Simulation summary

Crystal & Space group & Theory & Remark & Result & measured \\
\hline
Li2O6PaSb & R-3, no. 148 & r²SCAN shifted to the HSE06 gap & - & absorption threshold for vertical transitions at α = 1 μm⁻¹ 5.29 eV; computed absorption onset energy minus bandgap 0.44 eV; absorption threshold for vertical transitions at α = 10 μm⁻¹ 5.81 eV; direct-transition absorption coefficient α(589 nm) 0.00 per μm; maximum theoretical PV efficiency for a 0.5-micrometer-thick absorber (direct absorption only) 0.0 % & - \\
BaZrS3 (barium zirconium sulfide) & C2/m, no. 12 & HSE06 & - & computed bandgap 0.90 eV & BaZrS3 (distorted perovskite, Pnma): band gap = 1.7 eV (powder, photoluminescence and diffuse reflectance) \\
MgSnSr & P-62m, no. 189 & r2SCAN & - & atomic volume 29.7 Å³ per atom & MgSnSr (Pnma): volume = 29.35 Å³/atom (diffraction) \\
PdGa3 & Pnma & r2SCAN & - & absorptive part of the interband relative permittivity at 0.5 eV 64; absorptive part of the interband relative permittivity at 0.75 eV 48; absorptive part of the interband relative permittivity at 1 eV 43; absorptive part of the interband relative permittivity at 1.25 eV 39; absorptive part of the interband relative permittivity at 1.5 eV 35; absorptive part of the interband relative permittivity at 2 eV 32 & - \\
CuMn5S8 & F-43m, no. 216 & r2SCAN & - & elastic modulus c11 84.3 GPa; elastic modulus c12 73.4 GPa; elastic modulus c44 39.1 GPa & - \\
Sr2NiWO6 (strontium nickel tungstate) & C2/m, no. 12 & HSE06 & - & computed bandgap 4.43 eV & Sr2NiWO6 (I4/m): band gap = 3.3 eV (powder, UV-vis diffuse reflectance) \\
Si2Ti2Y & I4/mmm, no. 139 & r2SCAN & - & electric field gradient Vzz at Si 1.85 ×10²¹ V/m²; ηQ(Si) 0.11 & - \\
Fe4Hf5Nb & P4/mmm, no. 123 & r2SCAN & metallic, and in good metals electrons carry most of the heat & B/G 1.99; speed of longitudinal sound waves 4.40 km/s; vt 2.41 km/s; average sound velocity 2.69 km/s; Debye temperature θD 315 K; minimum lattice thermal conductivity 0.79 W/m·K & - \\